Calculated properties

r²SCAN predicts that a (10-10) film of CsY (about 8 Å thick, with Rb for the outermost Cs) has an E$_{vac}$ − E$_F$ of 2.30 eV. PBE+rVV10L gives the (010) orthorhombic WVSi$_4$ surface in Cmmm, #65 (11.7 Å film) an E$_{vac}$ − E$_F$ of 4.40 eV. PBE gives the (110) CsCl-type AlRu surface (4.2 Å film) an E$_{vac}$ − E$_F$ of 4.70 eV. PBE+rVV10L predicts that a 2D form of monoclinic TaHfTe$_4$ in P2/m, #10 (2 layers) has an E$_{vac}$ − E$_F$ of 4.51 eV. PBE predicts that a 2D form of monoclinic SnNbS$_4$ in C2/m, #12 (2 layers) has an E$_{vac}$ − E$_F$ of 5.82 eV. PBE predicts that the (110) surface of L10 NiCu in P4/mmm (14.2 Å film) has an E$_{vac}$ − E$_F$ of 4.82 eV. WC gives the (311) face-centered cubic Al surface (8.5 Å film) an E$_{vac}$ − E$_F$ of 4.19 eV. Measurements on Al (α-Al, fcc, Fm-3m) find a work function of 4.28 eV. r²SCAN gives a (100) surface slab of TiSi (about 11 Å thick, with Zr for the outermost Ti) an E$_{vac}$ − E$_F$ of 3.38 eV. PBEsol predicts that the (100) MnP-type PdSi surface in Pnma, #62 (13.9 Å film) has an E$_{vac}$ − E$_F$ of 4.95 eV. PBE+D3 gives the (100) surface of Sr2Bi in I4/mmm (7.5 Å film) an E$_{vac}$ − E$_F$ of 2.62 eV. PBE gives the (111) cubic In$_2$Pt surface in Fm$\bar{3}$m, #225 (7.5 Å film) an E$_{vac}$ − E$_F$ of 4.08 eV. BLYP gives the (001) surface of Ni3Al4 in C2/m (13.6 Å film) an E$_{vac}$ − E$_F$ of 3.72 eV. r²SCAN predicts that the (100) orthorhombic PtCoGeSi surface in Pmn2$_1$, #31 (8.7 Å film) has an E$_{vac}$ − E$_F$ of 4.83 eV. PW91 gives the (100) rutile VO$_2$ surface in P4$_2$/mnm, #136 (11.3 Å film) an E$_{vac}$ − E$_F$ of 5.75 eV. Experiment gives VO2 (P21/c) a work function of 4.81 eV. LDA predicts that the (110) surface of PdSe2 in Pa-3 (4.4 Å film) has an E$_{vac}$ − E$_F$ of 5.20 eV. When PdSe2 (puckered pentagonal layered, Pbca) is measured, the work function is 4.88 eV (film, 20 layers, Kelvin probe force microscopy). PBEsol predicts that the (001) cubic TlNa surface in Fd$\bar{3}$m, #227 (9.6 Å film) has an E$_{vac}$ − E$_F$ of 2.91 eV.